Calculated properties

## chalcopyrite zinc tin diarsenide in I4̄2d, No. 122
B3LYP results
theoretical minimum direct energy gap: 0.53 eV
measured: band gap = 0.65 eV

## eta-AuSn₄ in Ccce, No. 68
B3LYP results
lattice parameter a: 6.814 angstrom
unit-cell edge length b: 12.135 angstrom
c-axis lattice parameter: 6.675 angstrom
measured: a = 6.516 Å (298 K, Bond X-ray diffractometry, on the paper's own axes)

## chalcopyrite silver thioaluminate in I4̄2d, No. 122
rVV10 results
volume per atom: 21.8 Å³/atom
measured: volume = 20.80 Å³/atom (diffraction)

## cadmium silicon diphosphide chalcopyrite
revPBE+D3 results
remark: the highest of several in any direction
LO phonon frequency at Γ: 522 cm⁻¹

## cubic spinel zinc gallium oxide
GGA-PBEsol results
remark: without LO-TO splitting
ω_max(Γ): 683 cm⁻¹
measured: highest zone-centre phonon = 714 cm⁻¹ (Raman)

## CrB-type HfPt
r2SCAN+D4 results
volume per atom: 18.6 Å³/atom
measured: HfPt (Pm-3m): volume = 16.85 Å³/atom (diffraction)

## NaCeP₂Se₆ in P2₁/c, No. 14
BEEF-vdW results
theoretical E_gap: 0.45 eV

## beta-gallium sesquiselenide in Cc, No. 9
r2SCAN-L results
volume per atom: 25.4 Å³/atom
measured: volume = 24.56 Å³/atom (diffraction)

## neodymium zirconium oxide in Fd3̄m, No. 227
optB86b-vdW results
longitudinal elastic wave velocity: 6.77 km/s
shear sound velocity: 3.77 km/s
Debye characteristic temperature: 520 K
measured: Debye temperature = 514 K (pyrochlore, powder, calorimetric, heat capacity)

## Be3Al2Si6O18 in P6/mcc
r2SCANh results
remark: of the electrons alone, at long wavelengths
refractive index: 1.54
birefringence: 0.00159
measured: refractive index = 1.582 (beryl, single crystal, at 589 nm, mean of the principal indices), size of the birefringence = 0.006 (beryl, aquamarine and emerald)

## LaIn3 in Pm-3m
PBE0 results
lattice parameter a: 4.760 angstrom
measured: a = 4.732 Å

## c-boron monophosphide
rev-vdW-DF2 results
C33: 340 GPa
C44: 185 GPa
C66: 185 GPa
measured: C44 = 160 GPa (293 K)

## HfAu in P4/nmm, No. 129
SCAN results
volume per atom: 18.7 Å³/atom

## rocksalt silver monochloride in Fm3̄m, No. 225
BLYP results
longitudinal elastic wave velocity: 2.94 km/s
shear sound velocity: 1.10 km/s
Debye characteristic temperature: 128 K
measured: longitudinal speed of sound = 3.114 km/s (rock salt, 295 K, Hill average of single-crystal elastic constants, ultrasonic pulse), transverse speed of sound = 1.194 km/s (rock salt, 295 K, Hill average of single-crystal elastic constants, ultrasonic pulse), Debye temperature = 161 K (single crystal, from elastic constants)

## pyrite-type platinum diantimonide
BLYP results
lattice parameter a: 6.708 angstrom
measured: a = 6.43 Å (cubic)

## huanzalaite (magnesium wolframate)
optB88-vdW results
remark: without LO-TO splitting
ω_max(Γ): 893 cm⁻¹
measured: highest zone-centre phonon = 916.8 cm⁻¹ (wolframite, single crystal, Raman scattering)